Calculated properties

* NbGaO₂Se₂ (space group Cmmm, #65): CHGNet 0.3.0 (machine-learned potential) bulk modulus B 83 GPa
* ordered GeS₀.₅Se₀.₅ (space group R3̄m, #166): PET-MAD-S 1.6 (machine-learned potential) bulk modulus B 57 GPa
* ordered In₀.₅Ga₀.₂₅Al₀.₂₅Sb (space group R3m, #160): MACE-MPA-0 (machine-learned potential) bulk modulus B 44 GPa
* Ga2Al2GeO8 (space group C2/m): GGA-PBEsol bulk modulus B 174 GPa
* Li2AgSn (space group Fm-3m): PET-OMAD-S (machine-learned potential) bulk modulus B 46 GPa
* ZnMg₂S₂Se (space group Cm, #8): PET-MAD-S 1.6 (machine-learned potential) bulk modulus B 59 GPa
* 2H-ScCuO₂ (space group P6₃/mmc, #194): PET-MAD-S 1.6 (machine-learned potential) bulk modulus B 146 GPa
* Li2SbPO6 (space group R-3): vdW-DF-C09 bulk modulus B 166 GPa
* C₃Si₇ (space group Imm2, #44): SevenNet-0 (machine-learned potential) bulk modulus B 135 GPa
* α-Sn: WC bulk modulus B 43 GPa; vs observed: bulk modulus = 43 GPa (diamond cubic (alpha))
* RbKPtI6 (space group F-43m): MACE-MPA-0 (machine-learned potential) bulk modulus B 9 GPa
* cubic NbN: r²SCAN bulk modulus B 324 GPa; vs observed: bulk modulus = 292 GPa (single crystal, from measured single-crystal elastic constants)
* PtPd2NiSi4 (space group Pm): SevenNet-0 (machine-learned potential) bulk modulus B 141 GPa
* ordered AlP₀.₅Sb₀.₅ (space group P4̄m2, #115): SevenNet-l3i5 (machine-learned potential) bulk modulus B 62 GPa
* ordered Zn₀.₅Cd₀.₅Se (space group P3m1, #156): PET-OMAD-S (machine-learned potential) bulk modulus B 55 GPa
* ZnGd₃C (space group Pm3̄m, #221): SevenNet-0 (machine-learned potential) bulk modulus B 76 GPa
* HfPtSi (space group F-43m): GGA-PBE bulk modulus B 163 GPa
* AuNa₃O (space group Pm3̄m, #221): SevenNet-0 (machine-learned potential) bulk modulus B 33 GPa
* Cr₂MgTe₄ (space group Fd3̄m, #227), pressurized to 5 GPa: GGA-PBE bulk modulus B 71 GPa
* Co₃Pd₂ (space group R3̄m, #166): EAM (force field) bulk modulus B 184 GPa
* ordered PbS₀.₂₅Se₀.₇₅ (space group Pmm2, #25): vdW-DF-C09 (remark: doubtful) bulk modulus B 58 GPa
* NbPb₂ScO₆ (space group Amm2, #38): MACE-MPA-0 (machine-learned potential) bulk modulus B 93 GPa
* ZrGeO₄ (space group Cmmm, #65): GGA-PBE bulk modulus B 198 GPa; vs observed: ZrGeO4 (I41/a): bulk modulus = 238 GPa (high-pressure angle-dispersive powder X-ray diffraction)
* ZnAg (space group Pm3̄m, #221), cell parameters taken from MnZn: GGA-PBEsol bulk modulus B 272 GPa
* wurtzite Si₀.₅Ge₀.₅ (space group P6₃mc, #186): GGA-PBEsol bulk modulus B 82 GPa
* VTiO₄ (space group P2₁/m, #11): MACE-MPA-0+D3(BJ) (machine-learned potential) bulk modulus B 63 GPa
* body-centered cubic Nb: r²SCAN bulk modulus B 177 GPa; vs observed: bulk modulus = 170 GPa (polycrystal, 293 K)
* CrVP₈ (space group C2, #5): PET-OMat-S (machine-learned potential) bulk modulus B 111 GPa
* Ga₃InN₃As (space group P3m1, #156): PET-OMat-S (machine-learned potential) bulk modulus B 107 GPa
* Pt₂FeMn (space group I4̄m2, #119): PET-OMat-S (machine-learned potential) (remark: not the ground state) bulk modulus B 298 GPa
* Ga₂AlN₂As (space group I4̄m2, #119): MACE-MPA-0 (machine-learned potential) (remark: doubtful: it relaxed to a cell whose proportions differ from the given one's by over 8%) bulk modulus B 76 GPa
* FeSr₂SO₆ (space group Fm3̄m, #225): PET-OMat-S (machine-learned potential) bulk modulus B 136 GPa